Computed values

According to DFT (LDA), Heusler LuNi2Sn has a bulk modulus of 148 GPa.
At the DFT-PBEsol level, AlAsO4 (C2221) shows a bulk modulus of 14 GPa. Experimentally, AlAsO4 (low-quartz type, P3121) has a bulk modulus of 36 GPa (single crystal, single-crystal X-ray diffraction in diamond-anvil cell).
According to SevenNet-l3i5 (machine-learned potential), CuAlF4 (P-43m) (remark: doubtful: the cell is unstable against strain in DFT) has a bulk modulus of 56 GPa.
According to DFT-PBEsol, HgCd2SSe2 (Cm) has a bulk modulus of 55 GPa.
According to DFT-PBEsol, Cs2NiH5 (P4/mmm) has a bulk modulus of 21 GPa.
According to PET-MAD-S 1.6 (machine-learned potential), CaLi4P2 (Cmmm) has a bulk modulus of 34 GPa.
According to DFT-PBEsol, Sc4SbTe3 (Pmm2) has a bulk modulus of 70 GPa.
According to SevenNet-0 (machine-learned potential), Sc2BiSbO6 (R3) has a bulk modulus of 50 GPa.
At the DFT-r2SCAN level, Ta2Pb (I4/mmm) shows a bulk modulus of 158 GPa.
At the SevenNet-l3i5 (machine-learned potential) level, VTaMoMn (P42/mmc) shows a bulk modulus of 218 GPa.
According to DFT-PBEsol, CdSc2O4 (Fd-3m) (under an applied pressure of 4 GPa) has a bulk modulus of 171 GPa.
At the DFT-PBEsol level, Na2BeSnP2 (P3m1) shows a bulk modulus of 42 GPa.
At the SOGGA level, Cd4Zn2S3Te3 (P3m1) shows a bulk modulus of 54 GPa.
At the rVV10 level, CS2 (P42/mnm) shows a bulk modulus of 8 GPa.
At the rVV10 level, C3H5ClN2Se (P21/c) shows a bulk modulus of 12 GPa.
At the PET-OMat-S (machine-learned potential) level, Sc4RhCo2Zn (R-3m) shows a bulk modulus of 104 GPa.
At the SevenNet-0 (machine-learned potential) level, AuAgF6 (P312) shows a bulk modulus of 28 GPa.
At the DFT (LDA) level, Mn2FeSn3 (Cmmm) shows a bulk modulus of 139 GPa.
At the rVV10 level, C4H10F4SiS2 (P21/c) shows a bulk modulus of 15 GPa.
According to DFT-PBEsol, NbMo4Co (F-43m) (remark: not the ground state) has a bulk modulus of 209 GPa.
At the DFT-r2SCAN level, quadruple perovskite YCr4Cu3O12 (remark: doubtful) shows a bulk modulus of 239 GPa.
According to SevenNet-l3i5 (machine-learned potential), Hf3TiFe4 (P4/mmm) has a bulk modulus of 184 GPa.
At the DFT-PBEsol level, Cr2Mo5 (C2/m) shows a bulk modulus of 275 GPa.
According to DFT-r2SCAN, Ca2CN2H2 (P-3m1) (constrained to the Sr2CN2H2 lattice) has a bulk modulus of 24 GPa.